First-principles data

Measurements on PtAs2 (Pa-3) find a bulk modulus of 224 GPa (cubic pyrite, powder, synchrotron X-ray diffraction in diamond anvil cell). When pyrite-type PtAs2 is calculated with GGA-PBEsol, the bulk modulus B0 is 156 GPa.

We ran GGA-PBEsol on trigonal MgHgZn2Te4 in P3m1 and found that its bulk modulus B0 is 43 GPa.